First-principles data

formula, space group, case, experiment, theory, remark, volume [Å³/atom]
V2CSi, R-3m, -, -, PBEsol, -, 11.3
ZnSe, P6222, -, ZnSe (F-43m): volume 22.76 Å³/atom (diffraction), PET-OMAD-S (machine-learned potential), -, 20.2
GaIn2As3, P3m1, -, -, PET-OMat-S (machine-learned potential), -, 27.7
PbZn5S3Se3, Cm, -, -, PBEsol, -, 22.7
orthorhombic NaH2N, -, +1.5% uniaxial strain along [001], unstrained NaH2N (Fddd): volume 11.79 Å³/atom (diffraction), PET-OMAD-S (machine-learned potential), -, 11.5
HfZrO4, R-3m, -, -, MACE-MPA-0 (machine-learned potential), -, 11.2
hexagonal close-packed Ni, -, -, Ni (Fm-3m): volume 10.94 Å³/atom (diffraction), r2SCAN, -, 10.5
Co4Al3Si, R3, -, -, PBEsol, doubtful, 11.4
ZrN, P63/mmc, -, ZrN (Fm-3m): volume 11.99 Å³/atom (diffraction), PBEsol, doubtful, 13.7
Cd2AsF, R-3m, at 10 GPa, -, PBEsol, -, 15.6
ordered Zr0.5Ti0.5N, P4/mmm, -0.8% biaxial strain in the (001) plane, -, PBEsol, -, 10.6
BaPbTi2O6, Pmm2, -, -, PBEsol, -, 12.7